Simulation summary

Compound & System & experimental value & Functional & Volume [Å³/atom] \\
\hline
orthorhombic-I zirconium dioxide & +1.6% isotropic strain within the (001) plane & unstrained ZrO2 (P21/c): volume = 11.72 Å³/atom (diffraction) & rigid-ion Morse (force field) & 12 \\